Computed values

formula; symmetry; system; functional; result; experimental value
Sr2KAsI2; P-6m2; -; DFT-PBEsol; "a 4.495 Å; c 12.70 Å; volumetric mass density 4.060 g/cc; mean NN distance 3.281 Å"; -
cubic CuKF3; -; -; DFT-PBEsol; "a 4.008 Å; volumetric mass density 4.117 g/cc; mean NN distance 2.170 Å"; -
ordered NiSi0.125Ge0.875; Pm; +1.6% isotropic strain within the (001) plane; DFT-PBEsol; "a 5.404 Å; unit-cell parameter b 3.470 Å; c 11.22 Å; volumetric mass density 7.940 g/cc; mean NN distance 2.328 Å; shortest Ni–neighbor distance in the first coordination shell 2.275 Å"; -
Cd4AuRh; I422; -; DFT-PBEsol; "a 6.469 Å; c 5.602 Å; volumetric mass density 10.62 g/cc; mean NN distance 2.777 Å"; -
Re3B; Cmcm; -; DFT-r2SCAN; "a 2.901 Å; unit-cell parameter b 9.351 Å; c 7.282 Å; volumetric mass density 19.15 g/cc; mean NN distance 2.230 Å; shortest Re–neighbor distance in the first coordination shell 2.215 Å"; a = 2.89, b = 9.313, c = 7.258 Å (diffraction, on the paper's own axes), density = 19.66 g/cm³ (X-ray density)
Cd4SbB3O10; Cm; -; DFT-PBE; "a 8.060 Å; unit-cell parameter b 16.25 Å; c 3.579 Å; volumetric mass density 5.501 g/cc; mean NN distance 1.656 Å; lattice angle β of the conventional cell 100.3 °"; -
Sb2SSeI2; P21/m; under uniaxial strain of -0.8% in the [001] direction; PBE+D3(BJ); "a 8.546 Å; unit-cell parameter b 4.091 Å; c 10.18 Å; volumetric mass density 5.678 g/cc; mean NN distance 2.763 Å; shortest S–neighbor distance in the first coordination shell 2.511 Å"; -
Ge4S2SeTe; Pm; -; rev-vdW-DF2; "a 4.460 Å; unit-cell parameter b 3.867 Å; c 21.97 Å; volumetric mass density 4.919 g/cc; mean NN distance 2.518 Å; lattice angle β of the conventional cell 90.36 °"; -
ScTaO4; P-4m2; -; DFT-PBE; "a 3.516 Å; c 5.228 Å; volumetric mass density 7.448 g/cc; mean NN distance 2.024 Å"; -
CuAl; P4/mmm; -; DFT-PBEsol; "a 2.818 Å; c 3.282 Å; volumetric mass density 5.768 g/cc; mean NN distance 2.581 Å; shortest Cu–neighbor distance in the first coordination shell 2.581 Å; maximum distance from Cu to its first-shell neighbors 2.818 Å"; CuAl (body-centered orthorhombic): density = 5.13 g/cm³
Sc2InGaO6; Cm; -1.2% biaxial strain in the (001) plane; DFT-PBEsol; "a 11.24 Å; unit-cell parameter b 3.113 Å; c 6.880 Å; volumetric mass density 5.267 g/cc; mean NN distance 1.993 Å; shortest Ga–neighbor distance in the first coordination shell 1.874 Å"; -
LaScO3; P3m1; at 16 GPa; DFT-r2SCAN; "a 3.620 Å; c 5.531 Å; volumetric mass density 6.135 g/cc; mean NN distance 2.155 Å; shortest Sc–neighbor distance in the first coordination shell 1.970 Å; maximum distance from Sc to its first-shell neighbors 2.109 Å"; LaScO3 (perovskite, Pnma) at ambient pressure: density = 5.786 g/cm³ (from unit-cell volume)
InSc3YN5; Imm2; 15 GPa; DFT-r2SCAN; "a 3.202 Å; unit-cell parameter b 4.548 Å; c 15.91 Å; volumetric mass density 5.859 g/cc; mean NN distance 2.222 Å; shortest N–neighbor distance in the first coordination shell 2.170 Å"; -
BaCoFeAs2; I-4m2; -1% biaxial strain in the (001) plane; DFT-PBEsol; "a 3.825 Å; c 12.84 Å; volumetric mass density 7.103 g/cc; mean NN distance 2.502 Å; shortest Ba–neighbor distance in the first coordination shell 3.330 Å; maximum distance from Ba to its first-shell neighbors 3.825 Å"; -
ordered Hg0.5Zn0.5Te; P-4m2; -; DFT-PBE; "a 4.527 Å; c 6.460 Å; volumetric mass density 6.538 g/cc; mean NN distance 2.742 Å"; -
WTeO3Se3; Cmm2; 4 GPa; DFT (LDA); "a 7.653 Å; unit-cell parameter b 7.512 Å; c 5.905 Å; volumetric mass density 5.834 g/cc; mean NN distance 2.077 Å; shortest W–neighbor distance in the first coordination shell 1.731 Å"; -
CsLuS2; P63/mmc; +1.5% biaxial strain in the (0001) plane; DFT-PBEsol; "a 4.012 Å; c 15.66 Å; volumetric mass density 5.657 g/cc; mean NN distance 2.887 Å; shortest Cs–neighbor distance in the first coordination shell 3.413 Å; maximum distance from Cs to its first-shell neighbors 3.413 Å"; unstrained CsLuS2 (P63/mmc): a = 3.98 Å
NbVS4; Cmmm; 2 GPa; DFT-PBEsol; "a 8.175 Å; unit-cell parameter b 8.235 Å; c 3.195 Å; volumetric mass density 4.202 g/cc; mean NN distance 2.318 Å; shortest Nb–neighbor distance in the first coordination shell 2.390 Å"; -
alpha-quartz SiO2; P3221; -1% biaxial strain in the (0001) plane; DFT-r2SCAN; "a 4.875 Å; c 5.437 Å; volumetric mass density 2.674 g/cc; mean NN distance 1.612 Å; shortest O–neighbor distance in the first coordination shell 1.612 Å; maximum distance from O to its first-shell neighbors 1.617 Å"; "unstrained SiO2 (alpha quartz, P3121): a = 4.913, c = 5.405 Å (298 K, X-ray powder diffraction); unstrained SiO2 (β-quartz (low-temperature, trigonal), P3121): density = 2.65 g/cm³ (298 K)"
Ti3TaSi4; Pmmm; +0.8% isotropic strain within the (001) plane; DFT-r2SCAN; "a 3.606 Å; unit-cell parameter b 4.433 Å; c 7.479 Å; volumetric mass density 6.069 g/cc; mean NN distance 2.592 Å; shortest Ti–neighbor distance in the first coordination shell 2.576 Å"; -
MnCoLiO3; P-1; -; PBE+U; "a 5.235 Å; unit-cell parameter b 5.325 Å; c 5.337 Å"; -
BiTlSe2; R-3m; 3 GPa; DFT-r2SCAN; "a 4.201 Å; c 22.20 Å; volumetric mass density 8.389 g/cc; mean NN distance 2.994 Å; shortest Se–neighbor distance in the first coordination shell 2.933 Å; maximum distance from Se to its first-shell neighbors 3.176 Å"; BiTlSe2 (rhombohedral, R-3m) at ambient pressure: a = 4.24, c = 22.33 Å
CrMn3Mg3O8; C2/m; -; PBE+U; "a 10.46 Å; unit-cell parameter b 6.131 Å; c 6.196 Å; lattice angle β of the conventional cell 126.0 °"; -
rutile NiF2; P42/mnm; -; DFT-PBEsol; "a 4.634 Å; c 3.039 Å; volumetric mass density 4.920 g/cc; mean NN distance 1.983 Å; shortest F–neighbor distance in the first coordination shell 1.983 Å; maximum distance from F to its first-shell neighbors 1.995 Å"; a = 4.65, c = 3.08 Å (rutile), density = 4.72 g/cm³ (pycnometry in benzene)
SnIn3Fe3Zr2; P63/mcm; -; DFT-PBE; "a 8.194 Å; c 5.856 Å"; -
TiHfY2O7; Cm; -2% isotropic strain within the (010) plane; DFT-PBE; "a 6.684 Å; unit-cell parameter b 9.776 Å; c 5.338 Å; volumetric mass density 5.000 g/cc; mean NN distance 1.953 Å; shortest Ti–neighbor distance in the first coordination shell 1.790 Å"; -
Te4Se5; P1; -1.5% isotropic strain within the (100) plane; DFT-PBEsol; "a 6.933 Å; unit-cell parameter b 6.779 Å; c 6.780 Å; volumetric mass density 6.140 g/cc; mean NN distance 2.603 Å; shortest Te–neighbor distance in the first coordination shell 2.665 Å"; -
TlCl; Fm-3m; -; DFT-PBE; "a 6.526 Å; volumetric mass density 5.731 g/cc; mean NN distance 3.263 Å; shortest Cl–neighbor distance in the first coordination shell 3.263 Å; maximum distance from Cl to its first-shell neighbors 3.263 Å"; "density = 6.37 g/cm³ (NaCl structure); TlCl (Fm-3m): a = 6.3 Å (film)"
Tb6Zr3Cr4C; P63/mmc; -; DFT-PBE; "a 9.005 Å; c 8.884 Å"; -
AlGa2In3P6; Cm; +2.25% isotropic strain within the (001) plane; DFT (LDA); "a 21.14 Å; unit-cell parameter b 4.060 Å; c 6.801 Å; volumetric mass density 4.240 g/cc; mean NN distance 2.405 Å; shortest Al–neighbor distance in the first coordination shell 2.376 Å"; -
Nb4AlC3; P63/mmc; at 8 GPa; DFT-PBEsol; "a 3.090 Å; c 23.81 Å; volumetric mass density 7.332 g/cc; mean NN distance 2.245 Å; shortest Al–neighbor distance in the first coordination shell 2.825 Å; maximum distance from Al to its first-shell neighbors 3.090 Å"; "Nb4AlC3 (413 MAX phase, P63/mmc) at ambient pressure: density = 7 g/cm³; Nb4AlC3 (P63/mmc) at ambient pressure: a = 3.13, c = 24.12 Å"
Ge2BiSb3Se8; C222; -; DFT-PBEsol; "a 8.028 Å; unit-cell parameter b 11.22 Å; c 8.007 Å; volumetric mass density 6.224 g/cc; mean NN distance 2.781 Å"; -